DFT results

With PBEsol+DMFT, we obtain for NiIr2 (space group P-3m1) (+2% uniaxial strain along [11-20], other dimensions held) a maximum long-time d-shell magnetic moment in the paramagnetic phase of 0.172 μ_B, a maximum instantaneous local moment of a d shell of 1.056 μ_B and a mass enhancement m*/m of 1.296. With r²SCAN+D4, we obtain for Ga2STe2 (space group Cc) an electron band mass of 0.34 m_0. Calculations on Pb3SnGe8 (space group Cm) with DFT-PBEsol yield a volumetric mass density of 6.586 g cm⁻³, an average nearest-neighbour interatomic distance of 2.557 Å, an a-axis length of 7.465 Å, a length of lattice vector b of 12.97 Å, a length of lattice vector c of 7.477 Å and a ∠(a, c) of the conventional cell of 113.0 degrees. With MS1, we obtain for Ta3NbRh4 (space group I4/mmm) a formation energy from the elements of -0.52 eV/atom. Calculations on WLiNa2O3F3 (space group R3) with DFT-HSE06 (remark: doubtful: the cell and its end members may not have kept one structure) yield an enthalpy of mixing ΔH_mix from the R3 end members Na3WO3F3 and Li3WO3F3 of 7.280 meV per atom. Calculations on LiCsS (space group P63/mmc) with DFT (LDA) yield an average volume per atom of 25.6 Å³/atom. In the lab, unstrained InSe (γ, R3m) shows a band gap of 1.25 eV (single crystal, 298 K, PL peak energy, exfoliated multilayer flake about 20 nm thick, photoluminescence). Calculations on γ-InSe (space group R3m) (+4.5% shear strain between [1-100] and [0001]) with DD-RSH-CAM yield a calculated electronic band gap of 1.46 eV. Calculations on PbCs2Cl5Br (space group I4mm) with PBEsol+D3 yield an average volume per atom of 31.5 Å³/atom. Experiment gives GaMn3N (cubic, Pm-3m) an ordered moment of 2.34 μB (for Mn, 4.2 K). With AM05, we obtain for GaMn3N (space group P4/mmm) (remark: not the ground state; doubtful: the cells may be in different spin or electronic states, so their differences needn't come from the stated change) an electronic DOS in a window of about ±0.4 eV centered on the Fermi energy of 0.955 states/eV per atom and a maximum spin magnetic moment on a single atom of 1.676 μ_B. Calculations on PtMo3Hf2 (space group R-3m) (on the lattice of Hf2Ta3Pt) with DFT-HSE06 yield an electronic DOS in a window of about ±0.2 eV centered on the Fermi energy of 0.782 states/eV per atom. With DFT-PBEsol, we obtain for RuNiP (space group P-62m) an elastic modulus C33 of 380.3 GPa, an elastic modulus C44 of 107.4 GPa, a ν (Hill average) of 0.390, a speed of sound (longitudinal, polycrystalline) of 6.188 km s⁻¹, a polycrystalline shear wave velocity of 2.628 km s⁻¹ and a Debye temperature from elastic constants of 391.9 K. Calculations on NbZr4ScSi4 (space group P4/m) with DFT-PBEsol yield a formation energy from the elements of -0.92 eV/atom. With DFT-PBEsol, we obtain for Al2Ta3Zr (space group Fmm2) an electronic DOS in a window of about ±0.2 eV centered on the Fermi energy of 0.485 states/eV per atom, a Voigt–Reuss–Hill shear modulus of 94.50 GPa, a Young's modulus (Voigt–Reuss–Hill average) of 237.9 GPa, a Drude plasma energy ħω_p averaged over directions of 2.930 eV, a ⟨ρλ⟩ (orientational average) of 20.39 10⁻¹⁶ Ω m² and a ν (Hill average) of 0.259. With PET-OMat-S (machine-learned potential), we obtain for AlGa2Pt2 (space group P-3m1) a formation energy from the elements of -0.73 eV/atom. Calculations on Au3AgZn4 (space group R-3m) (at 10 GPa) with MACE-MPA-0 (machine-learned potential) (remark: without LO-TO splitting) yield a highest optical phonon frequency at Γ of 177 cm^-1. Calculations on InLu2YMg2 (space group P3m1) with r²SCAN+D3(BJ)-ATM yield a formation energy from the elements of -0.28 eV/atom. Calculations on TiNbGaAl (space group Pmmm) (-2% biaxial strain in the (100) plane) with PBEsol+DMFT yield a maximum long-time d-shell magnetic moment in the paramagnetic phase of 0.129 μ_B, a maximum instantaneous local moment of a d shell of 1.711 μ_B and a mass enhancement m*/m of 1.147. With vdW-DF-cx, we obtain for RhNiCu (space group P4mm) an electronic DOS in a window of about ±0.2 eV centered on the Fermi energy of 1.389 states/eV per atom, a spin polarization near EF of -21.67 % and a maximum spin magnetic moment on a single atom of 0.605 μ_B. With DFT-r2SCAN, we obtain for MnP-type PtGe (space group Pnma) (+0.75% biaxial strain in the (100) plane) a frequency of the lowest Γ-point optical mode (negative values denote imaginary frequencies) of 35.89 cm^-1. With HSEsol, we obtain for SnHgCu2STe3 (space group Cm) an average volume per atom of 27.0 Å³/atom. With HISS+SOC, we obtain for Au4ZrMg3 (space group Im-3m) (on the lattice of Mg3ZrIr4) an electronic DOS in a window of about ±0.2 eV centered on the Fermi energy of 0.378 states/eV per atom. With PET-OMAD-S (machine-learned potential), we obtain for RuZrC (space group P-62m) a formation energy from the elements of -0.37 eV/atom. Calculations on BaSe2S (space group P-421m) with DFT-HSE06 yield a calculated minimum direct band gap of 2.010 eV. Calculations on Ga12Mn (space group Im-3) with SevenNet-l3i5 (machine-learned potential) yield an average volume per atom of 17.7 Å³/atom. Calculations on In2Ba6ON (space group Fm-3m) with MACE-MPA-0 (machine-learned potential) yield a compression modulus of 31 GPa. With DFT-r2SCAN, we obtain for Sn3AlCa2Ge4 (space group Cm) a volumetric mass density of 4.970 g cm⁻³, an average nearest-neighbour interatomic distance of 2.785 Å, an a-axis length of 15.77 Å, a length of lattice vector b of 4.606 Å, a length of lattice vector c of 8.052 Å and a ∠(a, c) of the conventional cell of 120.5 degrees. Calculations on GaAuZr (space group F-43m) with PET-OMAD-S (machine-learned potential) yield a speed of sound (longitudinal, polycrystalline) of 4.596 km s⁻¹, a polycrystalline shear wave velocity of 2.331 km s⁻¹ and a Debye temperature from elastic constants of 286.1 K. Calculations on NbP2 (space group C2/m) (+3.6% uniaxial strain along [010]) with optB88-vdW yield a strain-induced change in total energy of 12.83 meV per atom and a uniaxial stress (tension positive) of 6.910 GPa. Calculations on Y3Au2Zn (space group P4/mmm) with DFT-PBEsol yield an average volume per atom of 22.2 Å³/atom. With SevenNet-l3i5 (machine-learned potential), we obtain for Sc6O (space group P-31m) a frequency of the lowest Γ-point optical mode (negative values denote imaginary frequencies) of 123.0 cm^-1. Calculations on Rh3Ru (space group Pm-3m) with rSCAN yield an electronic DOS in a window of about ±0.4 eV centered on the Fermi energy of 1.234 states/eV per atom. Measurements on GaS (3-layer polytype, R-3m) find a band gap of 2.55 eV (film, room-temperature photoluminescence). Calculations on GaS (space group R-3m) (+2.25% shear strain between [1-100] and [0001]) with HSE06+D3(BJ) yield a calculated minimum direct band gap of 2.616 eV.